[PBEsol] IrFe (R-3m): largest spin moment on one atom = 2.541 μB
[LDA] MnPS3 (C2/m), +2% biaxial strain in the (001) plane: largest spin moment on one atom = 3.896 μB, energy relative to the unstrained cell = 5.983 meV/atom, mean in-plane stress, positive in tension = 2.779 GPa; vs experiment: unstrained MnPS3 (C2/m): ordered moment = 4.43 μB (for Mn, by neutron diffraction)
[r2SCAN] TaFeO4 (I41md): largest spin moment on one atom = 4.110 μB; vs experiment: TaFeO4 (P42/mnm): ordered moment = 2.96 μB (for Fe, 77 K)
[PBE+U] LiTl2FeF6 (Fm-3m): largest spin moment on one atom = 4.420 μB
[HSEsol] FeCl2 (C2/m) (remark: not the ground state): largest spin moment on one atom = 3.634 μB; vs experiment: FeCl2 (hexagonal, R-3m): ordered moment = 4.4 μB (for Fe, neutron diffraction)
[r2SCAN] Mn2K5RbO7 (Pc): largest spin moment on one atom = 2.940 μB
[r2SCAN] NbCrPbCaO6 (F-43m): largest spin moment on one atom = 2.717 μB
[r2SCAN] Ni2ScLiO4 (P4/nmm): largest spin moment on one atom = 0.030 μB